Formula; Space group; System; Functional; Remark; Result; measured
PtPd2NiSi4; Pm; +2% biaxial strain in the (010) plane; DFT (PBEsol); -; average volume per atom 14.1 A^3/atom; -
MgCdTe₂; #156; -; PBEsol+D3; -; lowest ω_opt(Γ) (< 0 if imaginary) 29.88 cm-1; -
CoMn; #123; -2% isotropic strain within the (110) plane; LDA (VWN); doubtful: it includes the strain energy of another functional's geometry; ΔE vs. the undeformed cell 1.688 meV per atom; -
Sn₂AgPd₂; #156; -; RPBE; -; DOS near EF (about ±0.2 eV) 0.349 states/eV per atom; -
SnPbSr₂O₆; #225; -; DFT (r2SCAN); -; E_form -2.15 eV atom⁻¹; -
bcc Au; -; -; DFT (PBE); doubtful; DOS near EF (about ±0.2 eV) 0.292 states/eV per atom; -
Ge₄SSe₃; #6; +1% isotropic strain within the (001) plane; rev-vdW-DF2; -; "a 4.416 Å; lattice constant b 3.880 Å; cell length c 10.88 Å; ρ_calc 4.981 g cm⁻³; average nearest-neighbor distance 2.540 Å; minimum first-shell distance around Ge 2.430 Å"; -
CaCu5-type Cu₅Y; #191; -0.5% isotropic strain within the (0001) plane; DFT (PBEsol); -; computed E_gap 0.00 eV; -
1T-HfS2; P-3m1; +0.5% biaxial strain in the (0001) plane; PBE+D3(BJ); -; computed E_gap 0.86 eV; unstrained HfS2 (1T octahedral layered, P-3m1): band gap = 1.96 eV
CdHgSe2; P-4m2; -; DFT (PBEsol); -; incompressibility 52 GPa; -
Sb; #194; -; PBE+D3(BJ); -; "average electron speed at the Fermi level 10.68 10⁵ m/s; energy per atom referenced to the R-3m structure 139.5 meV per atom"; -
ScIn2GaO6; R3; +1.5% biaxial strain in the (0001) plane, other dimensions held; DFT (PBE); -; conduction-band effective mass 0.26 m_0; -
Mo5Al3; I4/mcm; -; DFT (r2SCAN); -; DOS near EF (about ±0.4 eV) 0.557 states/eV per atom; -
MgGeSb₂; #33; -; DFT (PBEsol); -; "ρ_calc 4.525 g cm⁻³; average nearest-neighbor distance 2.676 Å; a 7.606 Å; lattice constant b 9.013 Å; cell length c 7.290 Å; mean distance d_avg of the 4 nearest atoms from the Sb site 2.731 Å"; -
LiReSbBi; #139; -; DFT (r2SCAN); doubtful: it includes the strain energy of another functional's geometry; E_form 0.29 eV atom⁻¹; -
MoW₃O₁₂; #107; -0.8% strain applied along the [110] axis; DFT (r2SCAN); -; conduction-band effective mass 0.27 m_0; -
Sc2O3; R-3c; -3% uniaxial strain along [1-100], other dimensions held; PET-OMat-S (machine-learned potential); -; "ΔE vs. the undeformed cell 10.48 meV per atom; uniaxial stress (+ tensile, − compressive) -9.554 GPa"; -
InSr₂PO₆; #225; -; DFT (PBEsol); -; conduction-band effective mass 0.26 m_0; -
PtNiCu2; R3m; -; optB88-vdW; -; net spin moment 0.09 Bohr magnetons per atom; -
MoHfO₅; #6; -4.5% axial strain along [100] at fixed cross-section; DFT (PBE); doubtful; ΔE vs. the undeformed cell 20.98 meV per atom; -
BaTiO3; Amm2; -; PBE0; -; computed E_gap 4.34 eV; BaTiO3 (tetragonal, P4mm): band gap = 3.3 eV
MoSSe; -; 2D sheet; DFT (PBEsol); -; computed E_gap 1.71 eV; -
Nb₃TaAs₂Sb₂; #8; -; DFT (PBEsol); -; E_form -0.42 eV atom⁻¹; -
Zn₇MgO₈; #8; +3% strain applied along the [100] axis; DFT (PBEsol); -; "a 22.23 Å; lattice constant b 3.217 Å; cell length c 5.572 Å; ρ_calc 5.291 g cm⁻³; average nearest-neighbor distance 1.977 Å; minimum first-shell distance around Mg 1.965 Å"; -
MgS; #156; +2% isotropic strain within the (0001) plane; DFT (PBE); without LO-TO splitting; top zone-centre optical mode 398 cm-1; unstrained MgS (Fm-3m): highest zone-centre phonon = 240 cm⁻¹ (infrared spectroscopy)
TiO₂; #227; -; DFT (PBEsol); -; computed E_gap 3.32 eV; TiO2 (phase not stated): band gap = 3.0 eV (298 K)
chalcopyrite-type SnZnSb₂; -; at p = 2 GPa; DFT (r2SCAN); -; "a 6.231 Å; cell length c 12.51 Å; ρ_calc 5.848 g cm⁻³; average nearest-neighbor distance 2.656 Å; minimum first-shell distance around Zn 2.608 Å; longest center-to-vertex distance in the Zn coordination polyhedron 2.608 Å"; SnZnSb2 (chalcopyrite, I-42d) at ambient pressure: a = 6.28, c = 12.56 Å, density = 5.752 g/cm³ (X-ray)
HfTi5O6; P-6; -; PET-OMat-S (machine-learned potential); -; average volume per atom 10.9 A^3/atom; -
Cu₃Ni₄Co₃; #156; +2% isotropic strain within the (0001) plane; DFT (r2SCAN); -; average volume per atom 11.1 A^3/atom; -
InGa4P5; R3m; at 0.5 GPa; DFT (PBEsol); -; average volume per atom 21.0 A^3/atom; -
Pb2SSe; P4/nmm; started as P4/nmm; WC; doubtful: it includes the strain energy of another functional's geometry; E_form -0.53 eV atom⁻¹; -
Ti₂Si₃C₃Sn₂; #160; -; DFT (PBEsol); -; DOS near EF (about ±0.2 eV) 0.471 states/eV per atom; -